Relaxed structures from a DFT study of Mn on In's site in ZnInGaO4 (R3m)

They can include metastable forms and reference structures, such as a clean host or a free molecule. Learned potentials proposed many of the starting structures, and made any amorphous part.

A periodic cell (Ga9In8MnO36Zn9, charge +4, atomic moments summing to 3.9 μB), relaxed in r2SCAN with forces of up to 0.22 eV/Å left:
63
Lattice="-4.966 -8.6013 0 4.966 -8.6013 0 -1.6553 -4.7785 8.5883" pbc="T T T"
Zn 0.05 -11.491 0.04
Zn -0.011 -5.725 0.02
Zn -0.01 -17.193 0.089
O 0.036 -15.236 0.488
O -1.654 -12.416 0.527
O -3.267 -9.581 0.517
O -0.004 -9.558 0.528
O 3.284 -9.615 0.489
O 1.669 -6.696 0.531
O 1.699 -12.446 0.585
O -1.681 -6.688 0.559
O -0.015 -3.799 0.56
O -0.011 -17.198 2.223
O 0.012 -11.477 2.405
Ga 0.003 -15.289 2.538
O -1.632 -14.343 2.499
Ga -1.658 -12.424 2.537
Ga -3.312 -9.557 2.528
Ga -0.002 -9.557 2.537
Ga 3.309 -9.564 2.537
O 1.672 -8.62 2.498
Ga 1.671 -6.699 2.541
O 0.004 -5.738 2.471
O 1.634 -14.347 2.577
Ga 1.669 -12.435 2.581
O -3.313 -11.455 2.558
O 3.307 -11.447 2.581
O -1.668 -8.608 2.561
Ga -1.671 -6.691 2.565
Ga -0.008 -3.81 2.564
O -1.453 -18.021 4.499
O -0.018 -15.538 4.497
O -3.291 -15.303 4.502
O -4.984 -12.433 4.536
O -1.623 -12.41 4.473
O 1.652 -12.425 4.518
O 0.004 -9.594 4.474
O -3.529 -9.433 4.481
O -1.658 -6.669 4.537
In 1.626 -14.367 5.542
In -1.637 -14.349 5.524
In -3.314 -11.441 5.505
In 3.323 -11.429 5.54
In -1.681 -8.611 5.507
In 1.677 -8.61 5.524
Mn -0.007 -17.199 5.566
In -0.002 -11.469 5.604
In 0.009 -5.74 5.618
O -4.954 -10.26 6.538
O -3.522 -7.779 6.537
O -1.432 -16.375 6.579
O -3.286 -13.362 6.602
O -0.004 -13.426 6.591
O -1.704 -10.484 6.615
O 1.692 -10.484 6.588
O -0.001 -7.676 6.602
O -1.674 -4.767 6.721
Zn -4.938 -10.47 8.52
Zn -3.329 -7.687 8.516
Zn -3.297 -13.361 8.552
Zn -0.008 -13.382 8.558
Zn 1.655 -10.498 8.556
Zn -0.008 -7.664 8.555

A periodic cell (Ga9In8MnO36Zn9, charge +2), relaxed in r2SCAN with forces of up to 0.21 eV/Å left:
63
Lattice="-4.966 -8.6013 0 4.966 -8.6013 0 -1.6553 -4.7785 8.5883" pbc="T T T"
Zn 0.039 -11.483 0.021
Zn -4.96 -8.593 0.009
O 0.026 -15.232 0.503
O -1.655 -12.418 0.531
O -3.273 -9.569 0.529
O 3.283 -9.593 0.507
O 0.003 -9.548 0.53
O 1.661 -6.683 0.54
O 1.69 -12.432 0.594
O -1.672 -6.67 0.559
O -0.017 -3.795 0.561
O -0.007 -17.189 2.317
Ga 0.005 -15.311 2.501
Ga -1.647 -12.413 2.505
O 0.007 -11.464 2.46
Ga 0.002 -9.558 2.504
Ga -3.333 -9.532 2.5
Ga 3.338 -9.536 2.503
Ga -1.666 -6.682 2.535
Ga 1.666 -6.686 2.521
O 0.003 -5.722 2.541
Ga -0.002 -3.797 2.535
O -1.627 -14.342 2.558
O 1.63 -14.341 2.605
Ga 1.656 -12.414 2.554
O -3.307 -11.44 2.582
O 3.31 -11.427 2.615
O -1.667 -8.6 2.58
O 1.681 -8.607 2.556
O -1.424 -18.001 4.525
O -0.008 -15.562 4.524
O -3.286 -15.297 4.512
O -4.969 -12.39 4.526
O -1.63 -12.409 4.462
O 1.635 -12.407 4.494
O 0.007 -9.577 4.46
O -3.53 -9.419 4.504
O -1.678 -6.688 4.524
In -1.642 -14.334 5.49
In 1.639 -14.338 5.503
In -3.302 -11.433 5.467
In 3.31 -11.44 5.498
In -1.672 -8.613 5.465
In 1.665 -8.602 5.489
Mn -0.012 -17.187 5.619
In -0.007 -11.458 5.55
In -0.003 -5.723 5.594
O -4.956 -10.188 6.546
O -3.572 -7.797 6.546
O -1.399 -16.384 6.566
O -0.007 -13.426 6.56
O -3.287 -13.346 6.581
O -1.704 -10.475 6.576
O 1.698 -10.473 6.558
O -0.01 -7.669 6.58
O -1.678 -4.756 6.613
Zn 1.637 -16.26 8.548
Zn -3.305 -13.364 8.548
Zn 0.003 -13.38 8.547
Zn 1.665 -10.501 8.544
Zn -0.001 -7.642 8.546
Zn 0.014 -19.074 8.557
Zn -1.66 -10.493 8.572

A periodic cell (Ga9In8MnO36Zn9, charge +2, atomic moments summing to 2 μB), relaxed in r2SCAN with forces of up to 0.15 eV/Å left:
63
Lattice="-4.966 -8.6013 0 4.966 -8.6013 0 -1.6553 -4.7785 8.5883" pbc="T T T"
Zn -0.001 -17.199 0.03
Zn -0.01 -5.729 0
O 0.03 -15.244 0.503
O -1.648 -12.422 0.539
O -3.274 -9.578 0.528
O 0.003 -9.565 0.538
O 3.284 -9.605 0.504
O 1.666 -6.697 0.546
O 1.684 -12.441 0.601
O -1.683 -6.682 0.56
O -0.021 -3.803 0.56
O -0.005 -17.2 2.301
Ga 0.006 -15.31 2.52
O -1.629 -14.347 2.528
Ga -1.645 -12.42 2.531
O 0.006 -11.472 2.483
Ga 0.002 -9.568 2.532
Ga 3.329 -9.552 2.522
Ga -3.326 -9.548 2.52
O 1.678 -8.618 2.53
Ga 1.663 -6.694 2.543
O 0.001 -5.734 2.503
O 1.632 -14.349 2.594
Ga 1.656 -12.425 2.567
O -3.308 -11.452 2.553
O 3.31 -11.441 2.592
O -1.667 -8.611 2.552
Ga -1.667 -6.689 2.554
Ga -0.006 -3.813 2.554
O -1.457 -18.033 4.509
O -0.009 -15.526 4.508
O -3.299 -15.298 4.506
O -4.966 -12.42 4.521
O -1.646 -12.424 4.479
O 1.652 -12.422 4.507
O 0.004 -9.567 4.48
O -3.505 -9.444 4.499
O -1.658 -6.692 4.522
Mn -0.002 -17.2 5.541
In -1.642 -14.356 5.527
In 1.643 -14.356 5.53
In -3.316 -11.448 5.517
In 3.323 -11.447 5.531
In -1.676 -8.606 5.519
In 1.681 -8.601 5.528
In -0.002 -11.469 5.56
In -0.001 -5.733 5.592
O -4.96 -10.271 6.539
O -3.516 -7.77 6.54
O -1.448 -16.365 6.561
O -3.293 -13.367 6.609
O -0.004 -13.416 6.583
O -1.688 -10.493 6.6
O 1.683 -10.49 6.582
O -0.001 -7.666 6.608
O -1.67 -4.77 6.649
Zn 0.015 -19.072 8.522
Zn 1.627 -16.278 8.524
Zn -1.612 -16.272 8.576
Zn -3.301 -13.37 8.567
Zn -0.005 -13.388 8.553
Zn 1.66 -10.504 8.553
Zn -0.004 -7.659 8.566

A periodic cell (Ga9In8MnO36Zn9, atomic moments summing to 3.9 μB), relaxed in r2SCAN with forces of up to 0.11 eV/Å left:
63
Lattice="-4.966 -8.6013 0 4.966 -8.6013 0 -1.6553 -4.7785 8.5883" pbc="T T T"
Zn -4.948 -8.61 0.014
Zn -0.005 -5.733 0.002
O 0.028 -15.269 0.533
O -3.269 -9.58 0.538
O 3.307 -9.595 0.531
O -1.657 -12.447 0.56
O 1.655 -12.423 0.597
O 0.021 -9.543 0.562
O -1.692 -6.659 0.551
O 1.663 -6.698 0.56
O -0.05 -3.808 0.551
O 0.033 -17.219 2.39
Ga 0.012 -15.327 2.528
O -1.629 -14.363 2.534
Ga -1.648 -12.443 2.526
Ga 1.65 -12.418 2.546
O -3.311 -11.499 2.491
O -0.005 -11.465 2.513
Ga -3.278 -9.575 2.513
Ga 0.024 -9.553 2.527
Ga 3.353 -9.547 2.528
O -1.626 -8.586 2.498
O 1.699 -8.612 2.541
Ga -1.665 -6.681 2.526
Ga 1.661 -6.693 2.536
O -0.003 -5.732 2.491
Ga -0.013 -3.818 2.527
O 1.635 -14.34 2.59
O 3.307 -11.442 2.599
O -3.292 -9.57 4.429
O -1.5 -18.042 4.52
O -0.023 -15.467 4.512
O -3.337 -15.277 4.484
O -4.964 -12.424 4.494
O -1.643 -12.449 4.478
O 1.652 -12.421 4.494
O 0.031 -9.556 4.478
O -1.657 -6.693 4.494
Mn -0.01 -17.197 5.54
In 1.637 -14.363 5.52
In -3.306 -11.438 5.516
In 3.326 -11.439 5.524
In -1.678 -8.622 5.51
In -1.665 -14.363 5.561
In 0.003 -11.467 5.55
In 1.673 -8.579 5.566
In -0.011 -5.729 5.585
O -4.951 -10.333 6.538
O -3.471 -7.755 6.532
O -1.682 -16.229 6.633
O 0.004 -13.399 6.587
O -3.32 -13.337 6.613
O -1.651 -10.513 6.614
O 1.676 -10.505 6.59
O -0.045 -7.658 6.615
O -1.676 -4.768 6.619
Zn -0.009 -19.07 8.515
Zn 1.611 -16.263 8.511
Zn -1.66 -16.244 8.578
Zn -3.292 -13.363 8.583
Zn 0.019 -13.389 8.562
Zn 1.669 -10.524 8.566
Zn -0.009 -7.67 8.586

A periodic cell (Ga9In8MnO36Zn9, charge -2), relaxed in r2SCAN with forces of up to 0.18 eV/Å left:
63
Lattice="-4.966 -8.6013 0 4.966 -8.6013 0 -1.6553 -4.7785 8.5883" pbc="T T T"
Zn -0.001 -17.203 0.019
O 0.022 -15.256 0.543
O -1.641 -12.417 0.537
O 0 -9.577 0.536
O 3.291 -9.594 0.544
O -1.685 -6.684 0.537
O 1.663 -6.696 0.547
O -0.02 -3.802 0.537
O 1.668 -12.433 0.572
O -3.288 -9.572 0.55
O -0.004 -17.2 2.376
O -1.643 -14.338 2.505
Ga -1.649 -12.42 2.513
Ga 1.657 -12.425 2.53
O -3.312 -11.463 2.504
O 0.003 -11.47 2.498
O 3.31 -11.457 2.548
Ga -0.001 -9.566 2.514
Ga -3.323 -9.549 2.548
O -1.66 -8.602 2.502
O 1.662 -8.61 2.504
Ga -1.663 -6.685 2.513
Ga 1.657 -6.69 2.519
O -0.002 -5.732 2.456
Ga -0.008 -3.817 2.512
Ga 0.005 -15.302 2.552
O 1.645 -14.34 2.551
Ga 3.322 -9.555 2.553
O -1.573 -18.106 4.497
O -0.002 -15.395 4.497
O -3.325 -15.284 4.459
O -4.963 -12.447 4.461
O -1.658 -12.421 4.459
O 1.649 -12.42 4.474
O -0.006 -9.557 4.459
O -3.396 -9.507 4.485
O -1.632 -6.682 4.462
Mn -0.001 -17.201 5.533
In -1.634 -14.362 5.533
In 1.641 -14.359 5.536
In -0.004 -11.467 5.548
In -3.327 -11.439 5.533
In 3.322 -11.444 5.536
In -1.691 -8.602 5.536
In 1.688 -8.609 5.534
In -0.004 -5.731 5.581
O -1.557 -16.305 6.54
O -4.972 -10.417 6.532
O -3.401 -7.689 6.535
O -3.299 -13.376 6.6
O -0.004 -13.375 6.602
O -1.656 -10.514 6.612
O 1.648 -10.513 6.603
O 0.003 -7.657 6.6
O -1.657 -4.776 6.629
Zn -0.006 -19.086 8.482
Zn -1.622 -16.268 8.503
Zn 1.628 -16.256 8.485
Zn -3.31 -13.383 8.558
Zn 0.004 -13.394 8.561
Zn -1.662 -10.511 8.579
Zn 1.668 -10.513 8.561
Zn 0.001 -7.647 8.558

A periodic cell (Ga9In8MnO36Zn9, charge -2, atomic moments summing to 4.1 μB), relaxed in r2SCAN with forces of up to 0.17 eV/Å left:
63
Lattice="-4.966 -8.6013 0 4.966 -8.6013 0 -1.6553 -4.7785 8.5883" pbc="T T T"
Zn -4.966 -8.605 0.013
O -3.297 -9.567 0.55
O -1.662 -6.684 0.546
O 1.662 -6.691 0.548
O 0.001 -3.821 0.546
O 0.009 -15.284 0.561
O -1.649 -12.429 0.555
O 1.654 -12.429 0.564
O 0.001 -9.565 0.551
O 3.303 -9.572 0.56
O 0.001 -17.207 2.443
O -1.652 -14.339 2.499
O 1.657 -14.338 2.52
Ga -1.65 -12.427 2.527
Ga 1.656 -12.429 2.528
O -3.307 -11.476 2.492
O 0.003 -11.468 2.513
O 3.312 -11.478 2.507
Ga -3.31 -9.555 2.544
Ga 0.001 -9.557 2.527
Ga 3.313 -9.56 2.549
O -1.648 -8.593 2.483
O 1.651 -8.596 2.49
Ga -1.656 -6.685 2.522
Ga 1.657 -6.688 2.524
O 0.002 -5.733 2.477
Ga 0 -3.822 2.519
Ga 0.005 -15.302 2.558
O -1.67 -18.163 4.463
O -3.324 -15.281 4.469
O 0.001 -15.304 4.481
O -4.962 -12.438 4.468
O -1.657 -12.43 4.477
O 1.661 -12.429 4.481
O -3.3 -9.558 4.464
O -0.001 -9.551 4.476
O -1.634 -6.681 4.471
In 0.002 -11.469 5.547
In -3.326 -11.44 5.544
In 3.327 -11.441 5.546
In -1.683 -8.598 5.55
In 1.686 -8.601 5.548
Mn 0.003 -17.205 5.576
In -1.639 -14.362 5.552
In 1.644 -14.362 5.551
In 0 -5.728 5.574
O -1.661 -16.245 6.605
O -3.303 -13.367 6.61
O 0 -13.371 6.618
O -4.966 -10.493 6.596
O -1.648 -10.517 6.615
O 1.647 -10.516 6.616
O 0.003 -7.652 6.608
O -3.298 -7.641 6.607
O -1.661 -4.767 6.623
Zn -0.005 -19.109 8.542
Zn -1.65 -16.253 8.547
Zn -3.317 -7.651 8.546
Zn -3.297 -19.119 8.58
Zn -3.307 -13.38 8.579
Zn 0.005 -13.389 8.584
Zn -1.654 -10.514 8.581
Zn 0.006 -7.65 8.576

A periodic cell (Ga9In8MnO36Zn9, charge -1, atomic moments summing to 4.7 μB), relaxed in r2SCAN with forces of up to 0.18 eV/Å left:
63
Lattice="-4.966 -8.6013 0 4.966 -8.6013 0 -1.6553 -4.7785 8.5883" pbc="T T T"
Zn -4.965 -8.603 0.018
O -1.657 -6.688 0.545
O 1.659 -6.692 0.547
O 0 -3.822 0.546
O 0.005 -15.283 0.57
O -1.65 -12.425 0.557
O 1.653 -12.426 0.557
O -3.299 -9.565 0.562
O 0.001 -9.564 0.556
O 3.304 -9.568 0.571
O 0.005 -17.206 2.471
O -1.658 -14.336 2.499
O 1.666 -14.336 2.508
Ga -1.653 -12.425 2.526
Ga 1.66 -12.427 2.521
O -3.31 -11.478 2.496
O 0.003 -11.469 2.516
O 3.317 -11.48 2.505
Ga 0.002 -9.556 2.525
O -1.646 -8.593 2.492
O 1.653 -8.595 2.495
Ga -1.651 -6.686 2.515
Ga 1.655 -6.688 2.518
O 0.004 -5.734 2.479
Ga 0.001 -3.826 2.515
Ga 0.005 -15.292 2.559
Ga -3.305 -9.559 2.551
Ga 3.312 -9.562 2.557
O -1.679 -18.173 4.47
O -3.323 -15.284 4.46
O 0.001 -15.271 4.475
O -4.965 -12.44 4.463
O -1.653 -12.428 4.474
O 1.659 -12.428 4.474
O -3.283 -9.571 4.467
O 0.002 -9.555 4.472
O -1.639 -6.682 4.461
In -1.652 -14.352 5.548
In -3.322 -11.456 5.545
In 0.004 -11.467 5.548
In -1.67 -8.596 5.547
In 1.672 -8.597 5.547
Mn 0.002 -17.203 5.575
In 1.654 -14.35 5.552
In 3.321 -11.458 5.551
In -0.001 -5.734 5.566
O -1.687 -16.228 6.605
O -3.31 -13.374 6.608
O -0.002 -13.373 6.616
O -4.966 -10.534 6.6
O -1.65 -10.515 6.61
O 1.649 -10.512 6.617
O -3.283 -7.629 6.606
O 0 -7.648 6.608
O -1.657 -4.774 6.626
Zn -1.653 -16.25 8.542
Zn -4.97 -10.512 8.542
Zn -3.315 -7.646 8.545
Zn -3.3 -19.116 8.583
Zn -3.308 -13.382 8.574
Zn 0.005 -13.389 8.584
Zn -1.653 -10.514 8.574
Zn 0.004 -7.648 8.573

A periodic cell (Ga9In8MnO36Zn9, charge +1, atomic moments summing to 2.9 μB), relaxed in r2SCAN with forces of up to 0.16 eV/Å left:
63
Lattice="-4.966 -8.6013 0 4.966 -8.6013 0 -1.6553 -4.7785 8.5883" pbc="T T T"
Zn 0.004 -17.192 0.006
O 0.027 -15.235 0.511
O -1.648 -12.414 0.543
O -3.277 -9.564 0.529
O 0.004 -9.555 0.542
O 3.287 -9.591 0.512
O 1.664 -6.685 0.549
O 1.683 -12.429 0.604
O -1.681 -6.669 0.56
O -0.019 -3.791 0.559
O -0.004 -17.19 2.34
Ga 0.006 -15.306 2.498
O -1.629 -14.338 2.548
Ga -1.646 -12.411 2.516
O 0.005 -11.462 2.498
Ga 0.002 -9.558 2.515
Ga -3.33 -9.533 2.497
Ga 3.334 -9.54 2.498
O 1.678 -8.608 2.548
Ga -1.665 -6.68 2.536
Ga 1.664 -6.684 2.526
O 0.001 -5.723 2.513
Ga -0.003 -3.8 2.535
O 1.633 -14.34 2.607
Ga 1.657 -12.415 2.553
O -3.306 -11.439 2.562
O 3.312 -11.431 2.606
O -1.667 -8.601 2.562
O -1.459 -18.025 4.507
O -0.01 -15.516 4.507
O -3.301 -15.29 4.498
O -4.962 -12.409 4.508
O -1.647 -12.414 4.472
O 1.646 -12.41 4.497
O 0.002 -9.558 4.472
O -3.505 -9.437 4.497
O -1.658 -6.688 4.51
Mn -0.005 -17.192 5.534
In -1.643 -14.348 5.515
In 1.642 -14.346 5.516
In -3.317 -11.439 5.507
In 3.322 -11.439 5.516
In -1.677 -8.601 5.507
In 1.679 -8.595 5.514
In -0.005 -11.458 5.552
In -0.001 -5.722 5.579
O -4.959 -10.268 6.53
O -3.511 -7.76 6.53
O -1.454 -16.355 6.554
O -3.292 -13.358 6.597
O -0.007 -13.406 6.57
O -1.69 -10.484 6.59
O 1.682 -10.482 6.57
O -0.002 -7.658 6.594
O -1.671 -4.761 6.614
Zn 0.009 -19.065 8.521
Zn 1.628 -16.26 8.52
Zn 0.002 -13.38 8.549
Zn 1.665 -10.498 8.549
Zn -1.614 -16.262 8.574
Zn -3.301 -13.363 8.561
Zn -1.662 -10.495 8.584
Zn 0.002 -7.643 8.559

A periodic cell (Ga9In8MnO36Zn9, charge +1, net moment 3 μB), relaxed in HSE06:
63
Lattice="-4.966 -8.6013 0 4.966 -8.6013 0 -1.6553 -4.7785 8.5883" pbc="T T T"
O 0.022 -15.243 0.515
O -1.649 -12.414 0.548
O -3.287 -9.562 0.535
O 0.003 -9.555 0.548
O 3.288 -9.587 0.515
O 1.674 -12.426 0.604
O -1.68 -6.671 0.562
O 1.661 -6.685 0.555
O -0.02 -3.797 0.562
O -0.003 -17.191 2.355
Ga 0.006 -15.306 2.496
Ga -1.646 -12.413 2.517
Ga 1.657 -12.415 2.547
O 0.004 -11.461 2.507
Ga 0.003 -9.556 2.517
Ga -3.331 -9.535 2.499
Ga 3.335 -9.54 2.496
Ga -1.666 -6.683 2.534
Ga 1.667 -6.686 2.529
O 0.003 -5.726 2.527
Ga -0.002 -3.802 2.534
O -1.628 -14.339 2.554
O 1.634 -14.342 2.601
O -3.307 -11.441 2.563
O 3.314 -11.431 2.6
O -1.669 -8.603 2.562
O 1.681 -8.608 2.555
O -1.457 -18.026 4.515
O -0.007 -15.514 4.515
O -3.296 -15.29 4.504
O -4.961 -12.405 4.51
O -1.651 -12.415 4.475
O 1.655 -12.413 4.491
O 0.003 -9.551 4.475
O -3.503 -9.436 4.507
O -1.66 -6.689 4.511
Mn -0.003 -17.19 5.53
In -1.64 -14.348 5.517
In 1.643 -14.349 5.517
In -0.002 -11.457 5.537
In -3.316 -11.435 5.511
In 3.325 -11.435 5.518
In -1.678 -8.598 5.511
In 1.683 -8.593 5.516
In 0.001 -5.724 5.578
O -1.454 -16.352 6.54
O -4.958 -10.269 6.522
O -3.509 -7.758 6.522
O -3.292 -13.358 6.588
O -0.003 -13.399 6.559
O -1.683 -10.486 6.575
O 1.68 -10.484 6.559
O 0 -7.656 6.588
O -1.67 -4.759 6.594
Zn 0.004 -19.065 8.525
Zn 1.623 -16.261 8.526
Zn -0.001 -13.379 8.55
Zn 1.662 -10.499 8.55
Zn -1.656 -21.971 8.583
Zn -1.619 -16.259 8.569
Zn -3.306 -13.366 8.563
Zn -1.665 -10.498 8.581
Zn -0.001 -7.642 8.563

A periodic cell (Ga9In8MnO36Zn9, net moment 4 μB), relaxed in HSE06 with forces of up to 0.17 eV/Å left:
63
Lattice="-4.966 -8.6013 0 4.966 -8.6013 0 -1.6553 -4.7785 8.5883" pbc="T T T"
Zn -4.949 -8.61 0.005
O 0.027 -15.274 0.54
O -3.274 -9.577 0.545
O 3.31 -9.592 0.538
O -1.658 -12.447 0.565
O 1.653 -12.423 0.592
O 0.019 -9.543 0.568
O -1.687 -6.664 0.552
O 1.66 -6.694 0.563
O -0.042 -3.809 0.551
O 0.03 -17.218 2.406
Ga 0.01 -15.324 2.532
O -1.631 -14.364 2.542
Ga -1.648 -12.445 2.527
Ga 1.649 -12.419 2.538
O -3.31 -11.5 2.498
O -0.006 -11.464 2.52
Ga -3.279 -9.575 2.514
Ga 0.024 -9.553 2.529
Ga 3.347 -9.547 2.531
O -1.626 -8.586 2.505
O 1.696 -8.609 2.548
Ga -1.664 -6.682 2.523
Ga 1.662 -6.694 2.536
O -0.003 -5.732 2.501
Ga -0.012 -3.818 2.523
O 1.637 -14.342 2.591
O 3.307 -11.444 2.596
O -3.279 -9.577 4.429
O -1.501 -18.044 4.524
O -0.023 -15.47 4.517
O -3.334 -15.278 4.487
O -4.968 -12.42 4.491
O -1.644 -12.447 4.478
O 1.658 -12.424 4.487
O 0.029 -9.555 4.48
O -1.662 -6.69 4.492
Mn -0.009 -17.199 5.538
In 1.631 -14.365 5.526
In 0.004 -11.472 5.549
In -3.307 -11.443 5.521
In 3.329 -11.434 5.529
In -1.677 -8.618 5.517
In -1.659 -14.358 5.566
In 1.676 -8.584 5.568
In -0.012 -5.726 5.585
O -4.949 -10.333 6.529
O -3.471 -7.755 6.523
O -1.693 -16.222 6.627
O 0.007 -13.397 6.584
O -3.32 -13.343 6.601
O -1.649 -10.514 6.598
O 1.675 -10.508 6.583
O -0.039 -7.655 6.6
O -1.678 -4.767 6.6
Zn -0.007 -19.074 8.516
Zn 1.615 -16.263 8.511
Zn -1.664 -16.242 8.578
Zn -3.295 -13.366 8.578
Zn 0.018 -13.388 8.566
Zn -1.662 -10.51 8.582
Zn 1.67 -10.524 8.568
Zn -0.007 -7.665 8.579

A periodic cell (Ga9In8MnO36Zn9, charge -1, net moment 5 μB), relaxed in HSE06:
63
Lattice="-4.966 -8.6013 0 4.966 -8.6013 0 -1.6553 -4.7785 8.5883" pbc="T T T"
Zn -0.002 -17.202 0.007
O 0.001 -15.286 0.571
O -1.652 -12.424 0.563
O 1.653 -12.424 0.562
O -3.304 -9.562 0.564
O 0.001 -9.562 0.562
O 3.306 -9.562 0.572
O -1.656 -6.691 0.552
O 1.656 -6.69 0.554
O 0.001 -3.823 0.552
O 0.006 -17.206 2.487
O -1.659 -14.336 2.5
O 1.669 -14.335 2.507
Ga -1.653 -12.426 2.531
Ga 1.662 -12.428 2.527
O -3.309 -11.479 2.499
O 0.005 -11.47 2.522
O 3.318 -11.48 2.505
Ga 0.003 -9.557 2.531
O -1.645 -8.596 2.497
O 1.653 -8.597 2.498
Ga -1.651 -6.689 2.521
Ga 1.656 -6.689 2.524
O 0.003 -5.736 2.486
Ga 0.002 -3.827 2.52
Ga 0.006 -15.292 2.554
Ga -3.306 -9.56 2.552
Ga 3.314 -9.561 2.553
O -1.684 -18.176 4.466
O -3.321 -15.285 4.465
O 0.002 -15.26 4.468
O -4.963 -12.44 4.467
O -1.655 -12.428 4.479
O 1.661 -12.428 4.481
O -3.275 -9.577 4.465
O 0.003 -9.555 4.479
O -1.64 -6.684 4.466
In -1.645 -14.355 5.543
In 1.649 -14.354 5.546
In -3.322 -11.451 5.544
In 0.003 -11.469 5.542
In 3.324 -11.452 5.546
In -1.675 -8.599 5.544
In 1.678 -8.6 5.542
Mn 0.002 -17.203 5.561
In -0.001 -5.733 5.555
O -1.692 -16.225 6.601
O -3.309 -13.377 6.598
O -0.001 -13.37 6.608
O -4.966 -10.546 6.601
O -1.647 -10.516 6.604
O 1.648 -10.514 6.608
O -3.278 -7.625 6.603
O 0 -7.647 6.598
O -1.658 -4.775 6.608
Zn -1.653 -16.249 8.547
Zn -4.971 -10.511 8.549
Zn -3.304 -19.115 8.581
Zn -3.31 -13.382 8.572
Zn 0.003 -13.385 8.581
Zn -1.656 -10.513 8.573
Zn -3.315 -7.644 8.55
Zn 0.003 -7.645 8.572

A periodic cell (Ga9In8MnO36Zn9, charge +2), relaxed in HSE06 with forces of up to 0.19 eV/Å left:
63
Lattice="-4.966 -8.6013 0 4.966 -8.6013 0 -1.6553 -4.7785 8.5883" pbc="T T T"
Zn 1.642 -14.305 0.05
Zn 0.015 -11.469 0.008
Zn 3.285 -11.46 0.039
O 0.011 -15.261 0.513
O -1.658 -12.432 0.538
O -3.28 -9.566 0.531
O 3.296 -9.569 0.514
O 0.011 -9.539 0.535
O 1.676 -12.429 0.597
O -1.679 -6.66 0.556
O 1.647 -6.676 0.556
O -0.025 -3.802 0.556
O 0.015 -17.205 2.367
Ga -0.006 -15.334 2.507
Ga -1.643 -12.428 2.498
Ga 1.642 -12.407 2.534
O -0.003 -11.457 2.461
Ga 0.016 -9.551 2.497
Ga -3.32 -9.541 2.509
Ga 3.349 -9.521 2.511
Ga -1.667 -6.686 2.534
Ga 1.663 -6.684 2.529
Ga -0.001 -3.798 2.532
O -1.625 -14.357 2.56
O 1.62 -14.351 2.597
O -3.306 -11.452 2.57
O 3.314 -11.421 2.592
O -1.658 -8.595 2.563
O 1.693 -8.601 2.559
O -0.01 -5.718 2.571
O -1.439 -18.005 4.546
O -3.3 -15.285 4.517
O -4.97 -12.363 4.535
O -1.614 -12.432 4.452
O 1.63 -12.402 4.453
O 0.031 -9.574 4.452
O -3.451 -9.46 4.539
O -1.7 -6.7 4.536
O -0.021 -15.566 4.551
In -3.264 -11.454 5.436
In 3.281 -11.436 5.443
In -1.632 -8.631 5.446
In -1.632 -14.358 5.502
In 1.628 -14.311 5.45
In -0.002 -11.457 5.538
In 1.698 -8.598 5.497
In 0 -5.721 5.59
Mn 0.031 -17.197 5.702
O 0.015 -13.415 6.54
O 1.697 -10.495 6.543
O -4.985 -10.102 6.537
O -3.644 -7.806 6.547
O -1.428 -16.365 6.579
O -3.286 -13.337 6.57
O -1.686 -10.487 6.563
O -0.01 -7.67 6.569
O -1.684 -4.747 6.565
Zn -3.306 -13.364 8.548
Zn 0.005 -13.368 8.538
Zn 1.654 -10.51 8.538
Zn -0.001 -7.643 8.547
Zn -1.665 -10.497 8.562
Zn -1.642 -4.779 8.554

A periodic cell (Ga9In8MnO36Zn9, charge +2, net moment 2 μB), relaxed in HSE06 with forces of up to 0.16 eV/Å left:
63
Lattice="-4.966 -8.6013 0 4.966 -8.6013 0 -1.6553 -4.7785 8.5883" pbc="T T T"
Zn 1.636 -14.318 0.116
O -0.01 -15.281 0.512
O -1.651 -12.417 0.537
O -3.289 -9.557 0.538
O 3.295 -9.588 0.497
O 1.669 -12.425 0.575
O 0.005 -9.541 0.555
O -1.669 -6.673 0.552
O 1.649 -6.69 0.566
O -0.013 -3.802 0.564
O -0.012 -17.21 2.398
Ga -0.013 -15.325 2.493
O 1.626 -14.352 2.521
O -1.627 -14.345 2.549
Ga -1.639 -12.418 2.497
Ga 1.643 -12.418 2.537
O 0.008 -11.46 2.488
Ga 0.013 -9.556 2.521
Ga 3.343 -9.562 2.458
Ga -3.324 -9.534 2.493
Ga 1.671 -6.692 2.535
Ga 0.001 -3.804 2.527
O -3.304 -11.438 2.59
O 3.303 -11.441 2.595
O -1.664 -8.601 2.57
O 1.714 -8.624 2.584
Ga -1.657 -6.687 2.55
O 0.003 -5.724 2.553
O 0.006 -15.512 4.513
O -3.287 -15.299 4.507
O -4.973 -12.375 4.523
O -1.63 -12.426 4.455
O 1.625 -12.443 4.47
O 0.019 -9.555 4.477
O -3.501 -9.419 4.533
O -1.676 -6.675 4.512
O -1.396 -18.08 4.596
In -3.283 -11.446 5.429
Mn 0.03 -17.109 5.534
In -1.648 -14.334 5.526
In 1.641 -14.342 5.547
In -0.014 -11.455 5.536
In 3.256 -11.498 5.468
In -1.66 -8.594 5.497
In 1.692 -8.594 5.535
In 0.009 -5.725 5.562
O -1.442 -16.308 6.531
O -3.502 -7.732 6.528
O -0.005 -13.389 6.558
O -3.302 -13.331 6.57
O -1.712 -10.484 6.561
O 1.682 -10.501 6.551
O -4.995 -10.169 6.558
O 0.001 -7.652 6.581
O -1.663 -4.754 6.583
Zn 1.635 -16.265 8.54
Zn -3.303 -13.368 8.547
Zn -0.003 -13.375 8.545
Zn 1.644 -10.506 8.548
Zn -1.628 -16.241 8.566
Zn -1.659 -10.5 8.566
Zn 0 -7.639 8.555
Zn -1.652 -4.787 8.561
